First-principles data

SrAuSi₃ (100) in I4mm, tetragonal, d_slab = 6.6 Å; LDA (remark: doubtful: it includes the strain energy of another functional's geometry); surface energy 1.07 J/m2
Ga₄Bi₃Sb in I4mm, tetragonal, Ge dopant on a Bi site (GeBi) (site 2 of 2), 1 of 12 replaced; LDA (remark: doubtful); density of states within about 0.4 eV of the Fermi level 0.344 states/eV per atom
2H-SiC (101̄0), 13.3 Å film with H-terminated surfaces; PBEsol; computed smallest direct gap 2.976 eV [observed: bulk SiC (3C, F-43m): smallest direct gap = 6.0 eV (298 K)]
LiNb2O5 in Pmmn, (010) surface, 12.1 Å film; PBEsol; surface energy 0.85 J/m2
wurtzite BeSe (112̄0), d_slab = 11.0 Å; LDA; ionization potential 6.24 eV
Mg₁₆ScAl₁₂ in I4̄3m, cubic; r2SCAN; lattice constant a 10.41 Å
HfSnS4 in P2/m; HSEsol; computed band gap 0.73 eV
Re₂C in P6₃/mmc, hexagonal, Fe dopant on a Re site (FeRe), 1 of 16 replaced; PBEsol; lattice constant a 2.828 Å; lattice constant c 9.778 Å; mean distance from the doped site to its 3 nearest neighbours 2.078 Å; change in volume per atom -1.303 %
wurtzite ZnO (101̄0) in P6₃mc, hexagonal, d_slab = 5.7 Å; LDA; ionization potential 6.28 eV [observed: ionisation energy = 7.82 eV ((10-10) face)]
Ni2P in P31m, neutral Ni vacancy (4-fold site), 27-atom cell; PBE; mean outward shift of the defect site's first shell of neighbours -0.076 Å; largest shift of a host atom 0.153 Å
In₃Al₂P₂As₃ in Cm, monoclinic; r2SCAN; electron effective mass 0.09 m_e
MgZn₂Si₂GeP₆ in Cm, monoclinic; SevenNet-l3i5 (machine-learned potential); transverse speed of sound in a polycrystal 2.610 km/s; elastic Debye temperature 317.1 K
RuRh in R-3m; PBE; lattice constant a 2.692 Å; lattice constant c 13.29 Å; density 12.18 g/cm³; mean distance to the nearest neighbour 2.692 Å; shortest distance between two atoms 2.692 Å
ZrTiO₄ in P2₁, monoclinic; MACE-MPA-0 (machine-learned potential); volume 11.1 Å³/atom
wurtzite GaAs; GFN1-xTB (tight binding); volume 24.1 Å³/atom [observed: GaAs (F-43m): volume = 22.59 Å³/atom (diffraction)]
SnGe₂N₄ in P2₁/m, monoclinic; LDA (remark: doubtful); hole mass (harmonic mean over directions) 4.746 m_e
MgSiO3 in C2/m, (100) surface, 12.6 Å film; LAK; electron affinity 2.82 eV
In₃AlGa₂Se₆, sheet; PET-MAD-S 1.6 (machine-learned potential) (remark: doubtful: the cell and its end members may not have kept one structure); energy of mixing from InGaSe2 and InAlSe2 as such sheets -3.522 meV/atom
Ta₂NbN₃ (010) in Ima2, orthorhombic, d_slab = 8.9 Å; LDA; mean distance to the nearest neighbour 2.018 Å; distance between the film's outermost nuclei 7.929 Å; shortest distance between two atoms 1.958 Å
RbKHgO₂ in Cmcm, orthorhombic; MACE-MPA-0 (machine-learned potential); shear modulus (Hill average) 14.17 GPa; Young's modulus (Hill average) 36.72 GPa; highest zone-centre vibration of the computed cell 615.4 cm⁻¹; energy of mixing from K2HgO2 and Rb2HgO2 in the I4/mmm structure 6.132 meV/atom; Poisson's ratio (Hill average) 0.296; longitudinal speed of sound in a polycrystal 3.164 km/s
CsCl-type LiHg in Pm3̄m, cubic; MACE-MPA-0 (machine-learned potential); shear modulus (Hill average) 17.99 GPa; Young's modulus (Hill average) 44.74 GPa; elastic constant C11 42.01 GPa; elastic constant C12 22.59 GPa; elastic constant C44 27.17 GPa; Poisson's ratio (Hill average) 0.243
Bi4PO4Cl in C2/m; PBEsol (remark: doubtful: the gap is so narrow that the bands may be inverted); electron effective mass 0.15 m_e
ScInN₂, (100) film, approximately 10 Å thick, {110} in cubic notation, with yttrium replacing the outermost scandium; PBE; electron affinity 2.90 eV
GaSc5N6 in Pm; r2SCAN; lattice constant a 3.643 Å; lattice constant b 4.498 Å; lattice constant c 9.760 Å
Ge₅Si₃ in P3m1, trigonal, neutral Ge monovacancy (VGe) (site 3 of 5), in the germanium-rich limit, using a cell of 32 atoms; PBEsol; formation energy 2.24 eV
La₄BiSb in I4mm, tetragonal; SevenNet-0 (machine-learned potential); volume 33.7 Å³/atom
beta-WB in Cmcm, orthorhombic; WC; density of states within about 0.2 eV of the Fermi level 0.409 states/eV per atom; mean Fermi velocity 6.566 10⁵ m/s
YSc₂N₃ (010) in Immm, orthorhombic, d_slab = 4.6 Å; PBEsol; ionization potential 3.12 eV
PdAsSe in P213; r2SCAN; volume 19.3 Å³/atom [observed: volume = 18.87 Å³/atom (diffraction)]
Ga₂NAs (112̄0) in R3m, rhombohedral, d_slab = 7.1 Å; PBEsol; mean distance to the nearest neighbour 2.044 Å; distance between the film's outermost nuclei 6.630 Å; shortest distance between two atoms 1.887 Å
MgCr₂O₄ in I4₁/amd, tetragonal; r2SCAN; lattice constant a 5.921 Å; lattice constant c 8.250 Å [observed: a = 5.892, c = 8.317 Å (diffraction)]
SrLi₄CTe (112̄0) in R3m, rhombohedral, d_slab = 8.5 Å; HSE06 (remark: doubtful: the cells may differ in a second way, such as a distortion that only some of them made, so their differences needn't come from the stated change); ionization potential 2.97 eV